Simulation summary

Task: estimate the mBJ result for MnO2 (P42nm) (-0.5% uniaxial strain along [110]).
Answer: net magnetic moment μ 0.00 μ_B/atom

Task: estimate the DFT-PBE result for Ta5As6 (P63/mcm, #193).
Answer: mean atomic volume 18.8 A^3/atom

Task: estimate the DFT-PBE result for Na2CaOF2 (P4/mmm) (+0.5% biaxial strain in the (001) plane).
Answer: E_strain 0.266 meV per atom and avg. in-plane stress (+ = tension) 0.441 GPa

Task: estimate the DFT (r2SCAN) result for AgCuI2 (P3m1, #156).
Answer: formation energy from the elements -0.35 eV/atom

Task: estimate the MACE-MPA-0 (machine-learned potential) result for MnFeB8 (P2/m, #10).
Answer: minimum optical phonon frequency ω_min at the Γ point (imaginary modes negative) 220.2 1/cm

Q: What does DFT-PBEsol give for ordered Zr0.5Ti0.5O2 (F-43m, #216)?
A: The mean atomic volume is 27.3 A^3/atom.

Experiment gives unstrained CuInW2O8 (C2/c) a volume of 11.68 Å³/atom (diffraction).
Q: What does DFT-PBEsol give for CuInW2O8 (P2) (+2% uniaxial strain along [001])?
A: The mean atomic volume is 11.6 A^3/atom.

Task: estimate the MACE-MPA-0 (machine-learned potential) result for Si5CGe4 (Imm2).
Answer: ΘD (elastic) 374.9 K

Q: What does hybrid DFT (HSE06) give for Mg2ScTaO6 (Pmm2, #25)?
A: The calculated energy gap is 3.94 eV.

Q: What does DFT-PBEsol give for Fe2NF2Cl (Pmmm) (remark: not the ground state)?
A: The calculated energy gap is 0.00 eV.

Q: What does DFT (LDA) give for ZrPbSi2Ge4 (Pm)?
A: The calculated energy gap is 0.00 eV.

Task: estimate the WC result for TiVO3 (R-3, #148) (+2% biaxial strain in the (11-20) plane).
Answer: net magnetic moment μ 0.00 μ_B/atom

Q: What does MEAM (force field) give for Co6Pd (P-3m1, #164) (remark: without LO-TO splitting)?
A: The top zone-centre optical mode is 320 1/cm.

Task: estimate the DFT-PBE result for CuSn4 (Ccce) (-3% biaxial strain in the (010) plane).
Answer: mean atomic volume 23.9 A^3/atom

Task: estimate the HSE06@PBE result for Pb3SnO4 (Pm, #6) (-2% biaxial strain in the (001) plane).
Answer: calculated energy gap 2.46 eV

Task: estimate the DFT-PBE result for Mg2Cd2S3Se (Cmmm, #65) (+1% biaxial strain in the (010) plane).
Answer: E_strain 1.424 meV per atom and avg. in-plane stress (+ = tension) 1.244 GPa